DFT results

| crystal | symmetry | functional | remark | result | experimental value |
|---|---|---|---|---|---|
| TiB | I4_1/amd, #141 | r2SCAN meta-GGA | - | bulk modulus 217 GPa | - |
| 4H-SnS2 | P63mc | HSE06+D3(BJ) | - | theoretical electronic band gap 2.18 eV | band gap 2.22 eV (4-layer polytype, optical absorption) |
| Hf2WSi3C6 | P3m1, #156 | HSE06 hybrid DFT | doubtful: it includes the strain energy of another functional's geometry | formation energy 0.04 eV atom⁻¹ | - |
| CoRh3As4P4 | P1 | AM05 | doubtful: it includes the strain energy of another functional's geometry | formation energy -0.58 eV atom⁻¹ | - |